Calculated properties

Compound	Symmetry	System	Functional	Result	lab value
NaCa2MnBr8	P2/m	-	r2SCAN+U+rVV10	calculated minimum direct energy gap 0.49 eV	-
Y2MnRu5B2	P4/mbm, No. 127	-	r2SCAN meta-GGA	dNN(Ru–B) 2.23 angstrom; dNN(Mn–Ru) 2.67 angstrom; dNN(Y–B) 2.71 angstrom	-
Rb3CoRh2Se6	C2/m, No. 12	-	r2SCAN meta-GGA	dNN(Co–Se) 2.46 angstrom; dNN(Rh–Se) 2.53 angstrom; dNN(Rb–Se) 3.34 angstrom	-
LiMnV(PO4)2F2	P1, No. 1	-	HSE06 hybrid DFT	calculated minimum direct energy gap 3.11 eV	-
SrCr2(P2O7)2	P-1, No. 2	-	HSE06 hybrid DFT	calculated VBM–CBM gap 4.58 eV	-
KInSe	Cmcm, No. 63	-	HSE06 hybrid DFT	calculated VBM–CBM gap 0.58 eV	-
K4EuP2S8	Ibam, No. 72	-	r2SCAN+rVV10	effective electron mass in the c direction 3.5 m0; a-axis electron effective mass 4.0 m0; electron effective mass me* along the b direction 12 m0	-
Hf2AlSn	P21/m, No. 11	119Sn Mössbauer spectrum	r2SCAN meta-GGA	tin isomer shift referenced to SnO2 or CaSnO3 1.62 mm/s; Sn Mössbauer ΔEQ 0.18 mm/s; tin electric field gradient (Vzz) -2.12 ×10²¹ V/m²; EFG asymmetry parameter η at the Sn site 0.03	-
Y2ZrTe4	C2/m	-	r2SCAN+rVV10	ρλ product along the least favorable axis 121 ×10⁻¹⁶ Ω m²	-
Na2HgCdF8	P-1, No. 2	-	r2SCAN meta-GGA	Hg 5d orbital occupancy per atom 9.4; DOS-weighted average of E − EF over occupied Hg 5d states -5.45 eV; Cd 4d orbital occupancy per atom 9.8; DOS-weighted average of E − EF over occupied Cd 4d states -5.85 eV; F 2p orbital occupancy per atom 5.6; DOS-weighted average of E − EF over occupied F 2p states -2.20 eV	-
Sr3Co4Sn4	I-43m, No. 217	-	r2SCAN meta-GGA	nearest-neighbour spacing d(Co–Co) 2.57 angstrom; dNN(Co–Sn) 2.60 angstrom; dNN(Sr–Sn) 3.29 angstrom	-
Ti3O5	C2/m	-	HSE06 hybrid DFT	calculated VBM–CBM gap 1.34 eV	band gap 0.14 eV